Computed values

| compound | space group | system | theory | remark | result | experiment |
|---|---|---|---|---|---|---|
| cuprite (Cu2O) | - | - | DFT-PBEsol | - | mean atomic volume 13 Å3/atom | volume 12.97 Å³/atom (diffraction) |
| NbWSe4 | P-3m1 | Cl substituting for Se (site 4 of 4), 1 in 24 | PBE+D3(BJ) | - | ΔE_sub -1.0 eV | - |
| Li3YBi2 | P-3m1 | (10-10) surface, 16.1 Å film | DFT-PBE | - | mean nearest-neighbour distance 2.857 Å; slab thickness between the outermost nuclei 15.14 Å; minimum interatomic distance 2.749 Å | - |
| In2Al2PAs3(010) surface | Cm | film 8.2 angstroms in thickness | DFT (LDA) | - | E_vac − E_VBM 5.4 eV | - |
| Pt3PdSi4 | Pm | neutral vacant Pt site (VPt) (site 1 of 3), periodic cell with 32 atoms | DFT-PBE | - | density of states within about 0.4 eV of the Fermi energy 0.243 states/eV per atom | - |
| Co2Pd2Ag5Sn3 | P3m1 | - | DFT-PBEsol | - | density of states within about 0.4 eV of the Fermi energy 0.588 states/eV per atom; spin polarization near EF -44.03 %; largest local magnetic moment (spin contribution) 1.730 μB | - |
| In6SbAs2P3 | P31m | Pb substituting for In (PbIn) (next to 1 As and 3 P), with 5.56% lead | DFT-HSE06 | - | theoretical largest eigenvalue gap in the neighborhood of the Fermi level 0.319 eV; largest local magnetic moment (spin contribution) 0.049 μB | - |
| La2Sb | I4/mmm | - | DFT-PBE | - | mean atomic volume 33 Å3/atom | volume 32.32 Å³/atom (diffraction) |
| KLiAu2S2(010) surface | Amm2 | film 5.9 angstroms in thickness | DFT-PBEsol | doubtful: the cells may differ in a second way, such as a distortion that only some of them made, so their differences needn't come from the stated change | E_vac − E_VBM 4.8 eV | - |
| ScInO3(11-20) surface | R3c | film 8.1 angstroms in thickness | DFT-r2SCAN | - | E_vac − E_VBM 6.8 eV | - |
| C | - | substitutional N (NC) in a sheet, in-plane strain εxx = εyy = +1.5%, 12.5% N | DFT-HSE06 | doubtful: the k-mesh, or the interpolation on it, may be too coarse | vacuum work function 3.2 eV | - |
| WMoTe4 | P-6m2 | Bi substituting for Te (BiTe) (next to 3 W), sublattice concentration 1/16 | DFT-r2SCAN | - | theoretical largest eigenvalue gap in the neighborhood of the Fermi level 0.638 eV; theoretical highest occupied to lowest unoccupied eigenvalue gap 0.000 eV | - |